First-principles data

* rhombohedral Cu$_{3}$GaTe$_{4}$ [R3m, rhombohedral]: r²SCAN+rVV10 DOS(E$_{F}$) 0.53 per eV per atom
* triclinic Fe$_{3}$Al$_{2}$Si$_{3}$ [P-1, triclinic]: DFT (r2SCAN) mean atomic volume 12 Å3/atom [lab value: volume 12.54 Å³/atom (293 K, diffraction)]
* tetragonal RhHf$_{2}$N$_{2}$ [I4/mmm, tetragonal]: DFT (r2SCAN) enthalpy of formation -1.6 eV atom⁻¹
* monoclinic La$_{2}$Sc$_{3}$Sn$_{4}$ [P2$_{1}$/c, monoclinic]: DFT (r2SCAN) density of states at the Fermi level with spin-orbit coupling 0.60 per eV per atom
* ScPt9Sb2 [P4/mmm]: DFT (r2SCAN) volume-specific absorption cross-section σ$_{abs}$/V of a small sphere in H₂O (400–700 nm) 8.3 μm²/μm³, volume-specific absorption cross-section σ$_{abs}$/V of a small sphere in H₂O (700–1350 nm) 2.8 μm²/μm³
* tetragonal Cs$_{4}$InBr$_{5}$ [I4, tetragonal]: r²SCAN+rVV10 electron DOS effective mass 3.6 m0, N$_{C}$ (300 K) 1.7e+20 per cm³, energy separation to the next conduction band 0.40 eV, hole effective mass m$_{h}$* 1.8 m0, m$_{dh}$* 5.1 m0, valence-band effective DOS at 300 K 2.9e+20 per cm³
* filled skutterudite CeOs$_{4}$P$_{12}$: DFT (r2SCAN) ⟨q$_{Bader}$⟩(Ce) 1.73 e, ⟨q$_{Bader}$⟩(Os) 0.03 e, ⟨q$_{Bader}$⟩(P) -0.15 e
* rhombohedral La$_{3}$Pd$_{7}$Ag$_{2}$ [R-3m, rhombohedral]: DFT (r2SCAN) (ρλ)_max (worst transport axis) 32.2 ×10⁻¹⁶ Ω m²
* NiPdPtSn [P4/nmm]: DFT (r2SCAN) electron occupation of the 3d subshell per nickel atom 8.9, centroid of the occupied Ni 3d PDOS (E$_{F}$ = 0) -1.62 eV, electron occupation of the 4d subshell per palladium atom 9.4, centroid of the occupied Pd 4d PDOS (E$_{F}$ = 0) -3.07 eV, electron occupation of the 5d subshell per platinum atom 9.1, centroid of the occupied Pt 5d PDOS (E$_{F}$ = 0) -3.29 eV
* tetragonal ZrTaSn [P4/nmm, tetragonal]: DFT (r2SCAN) unscreened Drude plasma frequency ħω_p 3.90 eV, minimum unscreened plasma energy over polarizations 2.58 eV, lowest plasmon excitation energy 16.90 eV, solar absorptance of an opaque sample 45 %, daylight transmission at 10 nm thickness 23 %, spectral width of the hyperbolic regime 0.00 eV
* tetragonal Mg$_{2}$Co$_{5}$AlB$_{2}$ [P4/mbm, tetragonal]: DFT (r2SCAN) (ρλ)_max (worst transport axis) 26.7 ×10⁻¹⁶ Ω m²
* orthorhombic YMnGaO$_{5}$ [Pbam, orthorhombic]: r²SCAN+U shortest Ga–O bond length 1.87 Å, shortest Mn–O bond length 1.88 Å, shortest Y–O bond length 2.32 Å
* orthorhombic Ca$_{3}$Ag$_{3}$Zn$_{2}$ [Cmcm, orthorhombic]: DFT (r2SCAN) volume-specific absorption cross-section σ$_{abs}$/V of a small sphere in H₂O (400–700 nm) 29 μm²/μm³, volume-specific absorption cross-section σ$_{abs}$/V of a small sphere in H₂O (700–1350 nm) 3.7 μm²/μm³
* orthorhombic Fe$_{3}$Pd$_{13}$ [Amm2, orthorhombic]: DFT (r2SCAN) PDOS(E$_{F}$) of iron 3d orbitals per eV per atom of Fe 0.61, PDOS(E$_{F}$) of palladium 4d orbitals per eV per atom of Pd 0.48
* tetragonal Rb$_{2}$KAgF$_{6}$ [I4/m, tetragonal]: DFT (r2SCAN) ⟨q$_{Bader}$⟩(Rb) 0.92 e, ⟨q$_{Bader}$⟩(K) 0.89 e, ⟨q$_{Bader}$⟩(Ag) 1.57 e, ⟨q$_{Bader}$⟩(F) -0.72 e
* monoclinic NbPd$_{4}$In [C2/m, monoclinic]: DFT (r2SCAN) average QTAIM atomic volume of Nb 13.6 Å^3, average QTAIM atomic volume of Pd 16.9 Å^3, average QTAIM atomic volume of In 15.1 Å^3
* hexagonal Ce$_{3}$FeAlS$_{7}$ [P6$_{3}$, hexagonal]: DFT (r2SCAN) magnetic moment 0.0 μ_B/atom
* orthorhombic Fe$_{5}$Ni$_{6}$Ir [Immm, orthorhombic]: DFT (r2SCAN) volume magnetization μ$_{0M}$ 1.65 T, Fermi-level spin polarization -42 %
* orthorhombic TiMnCoPt [Pmmm, orthorhombic]: DFT (r2SCAN) shortest Mn–Co bond length 2.65 Å, shortest Ti–Pt bond length 2.65 Å
* K3YbV2O8 [P-3m1]: DFT (r2SCAN) valence-band effective DOS at 300 K 1.4e+21 per cm³, splitting between the top valence band and the next same-spin band 0.00 eV, absolute VBM↑–VBM↓ separation 0.38 eV
* monoclinic Bi$_{2}$InS$_{4}$Cl [C2/m, monoclinic]: r²SCAN+rVV10 elastic stiffness C44 26.8 GPa, elastic stiffness C55 24.7 GPa, elastic stiffness C66 40.0 GPa, elastic stiffness C15 11.1 GPa, elastic stiffness C25 9.3 GPa, elastic stiffness C35 24.6 GPa
* orthorhombic KCoBr$_{4}$ [Fddd, orthorhombic]: r²SCAN+U+rVV10 magnetic moment 0.0 μ_B/atom
* trigonal Ba$_{3}$Bi$_{2}$ScO$_{9}$ [P-3m1, trigonal]: DFT (r2SCAN) DOS(E$_{F}$) 0.14 per eV per atom
* tetragonal LiTlI$_{4}$ [I-4, tetragonal]: hybrid DFT (HSE06) calculated minimum direct energy gap 2.14 eV, calculated energy gap including spin-orbit interaction 1.79 eV, calculated minimum direct band gap with spin-orbit coupling 1.83 eV